Computed values

Calculations on orthorhombic HfGeSi2O8 (Imm2) (P = 20 GPa) with vdW-DF-cx yield an average electron effective mass of 0.52 m_e.
With bond-order (force field), we obtain for Cd3SeTe2 (P3m1) a mean atomic volume of 31.7 A^3/atom.
With DFT (PBEsol), we obtain for orthorhombic Ag2InAlSe4 (Aem2) an E − E(I-4 ordering) of 33.28 meV per atom.
Calculations on tetragonal Mg2Co3Ni3C2 (P-4m2) with DFT (PBEsol) yield a DOS within ~0.2 eV of EF of 0.587 states/eV per atom.
With DFT (PBE), we obtain for orthorhombic MnFe6Ga6 (Immm) a mean atomic volume of 13.8 A^3/atom.
Calculations on Si5GeN8 (Pm) (+1.5% biaxial strain in the (001) plane) with DFT (PBE) yield a longest center-to-vertex distance in the N coordination polyhedron of 1.857 Å and a relative change in the (001) interplanar spacing of -1.077 %.
Calculations on triclinic CoAu4 (P-1) with DFT (PBE) (remark: doubtful: it includes the strain energy of another functional's geometry) yield an enthalpy of formation of 0.16 eV/atom.
With r2SCAN meta-GGA, we obtain for Fe4PtPdNi2 (Pmm2) a net magnetic moment μ of 1.79 Bohr magnetons per atom.
With HSE06 hybrid DFT, we obtain for orthorhombic MgZn3O4 (Pmm2) a theoretical lowest direct band-gap energy E_dir of 2.833 eV. Experimentally, MgZn3O4 (alloy, P63mc) has a band gap of 3.83 eV (film, optical absorption).
Calculations on InAl5As6 (Pmm2) with r2SCAN meta-GGA yield a longitudinal sound speed in the polycrystalline material of 5.610 km/s, a polycrystalline transverse sound velocity of 3.203 km/s and a θD from the mean sound velocity of 368.9 K.
With DFT (PBE), we obtain for GdGa3O6 (R3) an average electron effective mass of 0.27 m_e.
Calculations on LaPt5 (P6/mmm) with r2SCAN meta-GGA (remark: doubtful: it includes the strain energy of another functional's geometry) yield an enthalpy of formation of -0.84 eV/atom.